DFT results

crystal, space group, system, method, result, experiment
orthorhombic BaS2, #71, "ε_biax = +3.6% in the (010) plane, all other strains zero", MACE-MPA-0+D3(BJ) (machine-learned potential), minimum optical phonon frequency ω_min at the Γ point (imaginary modes negative) 50.35 1/cm, -
β-PbO, Pbcm, -, r2SCAN+rVV10, cell length a 5.930 Å; b 5.509 Å; unit-cell parameter c 4.706 Å; density 9.643 g cm⁻³; mean nearest-neighbor separation 2.226 Å; minimum first-shell distance around O 2.226 Å, "a = 5.893, b = 5.49, c = 4.753 Å (orthorhombic beta, powder, 295 K, Pbcm setting, neutron diffraction, on the paper's own axes), density 9.6 g/cm³ (β, orthorhombic (massicot))"